Formula  Space group  System  Theory  Remark  Calculated smallest direct gap [eV]  expt.
FrNa2P  Pmmn, #59  (100) surface plane, 9.9 Å slab  r²SCAN  -  0.558  -
Br3K2Tl  Immm, #71  (001) surface plane, 13.9 Å slab  HSE12  -  4.798  -
ordered Rb0.4Na0.6Br  C2/m, #12  (010) surface plane, 8.9 Å slab  PBEsol  -  3.487  -
CoGeNb  F-43m, #216  (110) surface plane, 14.0 Å slab  HSE06  -  0.353  -
ordered Mg0.5Zn0.5Se  Pmc2_1, #26  (010) surface plane, 21.3 Å slab  PBEsol  -  1.952  -
ordered PbS0.5Te0.5  R3m, #160  -  HISS  -  2.026  -
AlAs2B2P  Imm2, #44  -  GW (G0W0@PBEsol)  -  1.880  -
In2Ga3P4As  Cm  (010) surface, 4.0 Å film  r²SCAN  -  2.209  -
CrLaN4Y  P2_1/m, #11  -  PBEsol  -  1.376  -
As2PtRb2  Cmcm, #63  (100) surface plane, 13.2 Å slab  HSE06  -  0.801  -
AlMnPtTi  F-43m, #216  -  PBEsol+SOC  -  0.245  -
Ba4Br5Sb  C2/m, #12  (110) surface plane, 19.0 Å slab  PBEsol  -  1.470  -
BaO2Zn  Pna2_1, #33  (100) surface plane, 15.8 Å slab  r²SCAN  -  2.108  -
HgSSeZn  P222_1, #17  (110) surface plane, 8.1 Å slab  AM05  -  1.597  -
Si7C  I-42m  -  HSE06  -  0.964  -
IrSiTe  P21/c  (010) surface, 12.5 Å film  r²SCAN  -  0.380  -
CsLa2O4Rb  P-6m2, #187  (11-20) surface plane, 5.6 Å slab  HSEsol  -  2.357  -
MgAg2SiTe4  I-42m  (100) surface, 6.3 Å film  r²SCAN  doubtful: the cells may differ in a second way, such as a distortion that only some of them made, so their differences needn't come from the stated change  2.115  -
ordered Ge0.5Si0.5O2  Cmmm, #65  (010) surface plane, 12.3 Å slab  PBEsol  -  2.342  -
ordered In0.25Al0.75P  Cm, #8  -  r2SCAN+D4  -  2.152  -
CaInO2Cl  C2/m  (100) surface, 16.2 Å film  r²SCAN  -  2.616  -
Al2GaInP4  I-42m, #121  -  HSE12  -  2.678  -
ordered Mg0.2Zn0.8O  Immm, #71  -  HISS  -  4.211  Mg0.2Zn0.8O (alloy, Fm-3m): smallest direct gap 4.73 eV (film, abstract says band gap)
Be2P2Ra  I4/mmm, #139  (100) surface plane, 7.5 Å slab  HISS  -  1.125  -
Cl6Cs2Pb  P-3m1, #164  (10-10) surface plane, 6.3 Å slab  LDA  -  1.573  -
Pb2O3  -  (001) film, about 9 Å thick, with Si for the outermost Pb  r²SCAN  -  0.511  -
BiNY2  P4/nmm, #129  (100) surface plane, 9.0 Å slab  HSE06  -  0.699  -
Ga2Te5  C2/m  sheet, 1 layer  rVV10  -  0.831  Ga2Te5 (I4/m): smallest direct gap 1.36 eV (film, optical absorption corrected for scattering)
In4Se3S  Pm  sheet, 2 layers  HSE06+D3  -  1.976  -
CsHNaP  P3m1, #156  -  rMS-RPBEl  -  1.871  -
Ga2GeMgO6  C2/c, #15  (100) surface plane, 8.3 Å slab  HSE06  -  4.369  -
Cd3S2Se  P6_3mc, #186  (10-10) surface plane, 3.6 Å slab  LDA  -  1.714  -